| Compound | Symmetry | System | observed | Theory | Result |
|---|---|---|---|---|---|
| monoclinic GeSiON2 | No. 8 | - | - | HSE06 hybrid DFT | calculated energy band gap 5.26 eV |
| orthorhombic Sc3MgC4(101) surface | No. 71 | - | - | r2SCAN meta-GGA | γ_surf 1.79 J m⁻² |
| monoclinic Ge4SiS6 | No. 9 | - | - | r²SCAN+rVV10 | bulk elastic modulus 19 GPa |
| antifluorite Li2Te | Fm-3m | - | volume = 22.93 Å³/atom (diffraction) | r²SCAN+rVV10 | volume per atom 22.7 Å³/atom |
| Fe13Ge2 | P-1 | (100) surface | - | DFT (PBEsol) | work function φ 4.50 eV |
| tetragonal RhAg8 | No. 139 | - | - | r2SCAN meta-GGA | bulk elastic modulus 115 GPa |
| Fe3C-type Pt3Si | - | - | density = 17.19 g/cm³ (β, CFe3 type) | r2SCAN meta-GGA | calculated density 17.17 g/cm3; energy above the convex hull of competing phases 72 meV per atom; cohesive energy per atom 5.96 eV atom⁻¹; DOS at EF 0.23 per eV per atom |
| hexagonal Sc2GeN | No. 194 | - | - | r²SCAN+rVV10, quasi-harmonic to first order | axial thermal expansivity (1/c)(dc/dT) at 300 K from the r2SCAN meta-GGA 5.5 10⁻⁶/K |
| orthorhombic NbNiAs2 | No. 62 | - | - | PBEsol+DMFT at 600 K with a fixed double counting, paramagnetic | DMFT bandgap Eg in the PM phase 0.0 eV; DMFT mass renormalization 1.15; Sommerfeld coefficient γ per formula unit from DMFT 4.1 mJ/(mol K²); maximum instantaneous local moment along a single axis (DMFT) 1.72 μB; largest persistent on-site moment along one axis in the paramagnetic DMFT solution 0.07 μB |
| hexagonal ScZr | No. 187 | - | - | r2SCAN meta-GGA | volume per atom 24.0 Å³/atom |
| cubic Mn3Al2Ge3O12 | No. 230 | - | - | r²SCAN+U | heat of formation -2.36 eV atom⁻¹ |
| tetragonal CuBe2GaSe4 | No. 121 | - | - | HSE06 hybrid DFT | calculated lowest direct bandgap 2.82 eV |
| rhombohedral potassium hexafluoroiridate(V) (KIrF6) | No. 148 | - | - | r2SCAN meta-GGA | bulk elastic modulus 20 GPa |
| half-Heusler LiMgSb | F-43m | - | - | r²SCAN+rVV10 | volume per atom 23.9 Å³/atom |
| monoclinic Ca4AsI5 | No. 12 | - | - | r2SCAN meta-GGA | calculated density 3.92 g/cm3; energy above the convex hull of competing phases 8 meV per atom; cohesive energy per atom 3.54 eV atom⁻¹ |
| orthorhombic Ag2PdO2 | No. 71 | - | - | HSEsol | calculated lowest direct bandgap 2.25 eV; calculated density 8.85 g/cm3; energy above the convex hull of competing phases 37 meV per atom |
| NiAs-type platinum monobismuthide(11-20) surface | - | - | - | r2SCAN meta-GGA | work function φ 4.37 eV |
| tetragonal Fe2Be(332) surface | No. 140 | - | - | r2SCAN meta-GGA | γ_surf 2.68 J m⁻² |
| hexagonal dinickel germanide (Ni2Ge) | No. 194 | - | - | r2SCAN meta-GGA | net spin moment 0.00 μB/atom |
| monoclinic KTlS | No. 11 | - | - | r²SCAN+rVV10 | shear elastic modulus 10 GPa; Young's modulus of elasticity 27 GPa |
| Ba2MgB6O12 | R-3 | - | - | r2SCAN meta-GGA | heat of formation -2.87 eV atom⁻¹ |
| monoclinic MgCd2Te3 | No. 9 | - | - | r2SCAN meta-GGA | calculated density 5.03 g/cm3; energy above the convex hull of competing phases 2 meV per atom; cohesive energy per atom 2.51 eV atom⁻¹ |
| rhombohedral Zr2Ru5Si3 | No. 166 | - | - | r2SCAN meta-GGA | heat of formation -0.75 eV atom⁻¹ |
| monoclinic Mn5O8 | No. 12 | - | - | the RPA on the spins' coupling (on r²SCAN+U's orbitals) | RPA ferromagnetic stabilization energy -30 meV per magnetic atom |